Calculated properties

CrZr2O6 (space group P-1, no. 2) by r2SCAN+U+rVV10 → B0 244 GPa
Ca2Pt2Sn (space group C2/c), (11-1) surface by r2SCAN+rVV10 → specific surface energy 1.09 J/m2
ErOF (space group R-3m), (0001) surface by r2SCAN (remark: 4f levels left out) → VBM depth below vacuum 6.84 eV
La15Ni8O32 (space group Cm, no. 8), C_i by r2SCAN → C binding energy (one added atom) -0.13 eV, effective volume of one added carbon atom 40.0 Å3, net spin moment change of the simulation cell after inserting one carbon atom 4 μB
NaCuZrSe3 (space group Pnma, no. 62) by r2SCAN → Debye-averaged speed of sound 1.96 km/s, maximum speed of sound in any direction 4.74 km/s, minimum sound velocity over all directions 0.97 km/s, acoustic impedance Z (polycrystal) 17.7 MRayl, Cahill's glass limit of the phonon thermal conductivity at 300 K 0.48 W/m-K
Cu3Ti-type Cu3Sn by r2SCAN → mean E_vac for a set of vacancies 0.45 eV
CsCl-type RuSi, (100) slab by r2SCAN → work function 4.67 eV
TiNF (space group Pmmn, no. 59), vanadium-on-titanium substitution by r2SCAN+rVV10, against HSE06's band edges → defect donor level below the conduction band edge 0.87 eV, distance of the deepest charge transition level from the closer band edge 0.83 eV
V2Te2O9 (space group Fdd2, no. 43) by r2SCAN+rVV10 → calculated density 4.97 g/cm3, energy relative to competing phases -6 meV per atom, cohesive energy per atom 4.99 eV/atom
Tm3Ir2Cd (space group P4/mmm, no. 123) by r2SCAN → ΔEf -0.84 eV/atom
Sr7Au5 (space group C2/m, no. 12) by r2SCAN → mean E_vac for a set of vacancies 0.81 eV
TaS (space group P6_3/mmc, no. 194) by r2SCAN+rVV10 → calculated density 11.65 g/cm3, energy relative to competing phases 221 meV per atom, cohesive energy per atom 6.55 eV/atom, density of states at the Fermi level 0.56 per eV per atom [experimental value: TaS (phase not stated): density 9.2 g/cm³]
ZrMnRh2 (space group P4/mmm, no. 123) by r2SCAN → spin polarization P of the electric current (P < 0 for minority spin) -36 %, minimum plasma energy ħω_p over all directions 3.74 eV, maximum plasma frequency over all directions 5.09 eV, ρ0λ 18.3 10⁻¹⁶ Ω m², resistivity–mean free path product along the most favorable axis 11.8 10⁻¹⁶ Ω m², resistivity–mean free path product along the least favorable axis 25.4 10⁻¹⁶ Ω m²
CaIn2O4 (space group Fd-3m, no. 227) by a hybrid's calculation of manganese's light (HSE06 ΔSCF on r2SCAN+U's structure, scaled to measurement) → Mn²⁺ emission energy 2.486 eV
In3GaSb4 (space group P-43m, no. 215), Cl_i by r2SCAN+rVV10, against HSE06's band edges → defect donor level below the conduction band edge 0.12 eV, acceptor ionization energy 0.28 eV, distance of the deepest charge transition level from the closer band edge 0.12 eV
ErBiCl6 (space group Amm2, no. 38) by r2SCAN+rVV10 (remark: 4f moments left out) → net magnetization 0.00 μ_B/atom
Ba3CaPb2O8 (space group Pm, no. 6) by DD-r2SCANH with spin-orbit coupling → energy by which the lowest direct gap exceeds the band gap with the DD-r2SCANH functional 0.13 eV
NbMo2O8 (space group C2/m, no. 12) by r2SCAN+rVV10 → layer exfoliation energy 33.0 meV/Å²
CdZn2Te3 (space group Cc, no. 9) by r2SCAN+rVV10 → net magnetization 0.00 μ_B/atom
BaSrZnWO6 (space group F-43m, no. 216) by HSE06, intrinsic part, bands filled at 300 K → spin Hall conductivity (HSE06) 3 ħ/e S/cm, collinear spin Hall conductivity from HSE06 with spins parallel to the spin current 0 ħ/e S/cm
Fe3Ge (space group Fm-3m) by r2SCAN → average volume per atom 11.9 A^3/atom [experimental value: Fe3Ge (P63/mmc): volume 12.21 Å³/atom (diffraction)]
Mg2ZnP2 (space group P3m1, no. 156) by evGW0 → theoretical electronic band gap 1.97 eV
ScNiB4 (space group Pbam), (211) surface by r2SCAN (remark: on (211), with the saddle 0.58 eV below the gas) → DFT-r2SCAN reaction barrier for H2S dissociation starting from the free molecule and clean surface 0.00 eV
SmIO5 (space group C2/c, no. 15) by r2SCAN+rVV10 (remark: 4f moments left out) → net magnetization 0.00 μ_B/atom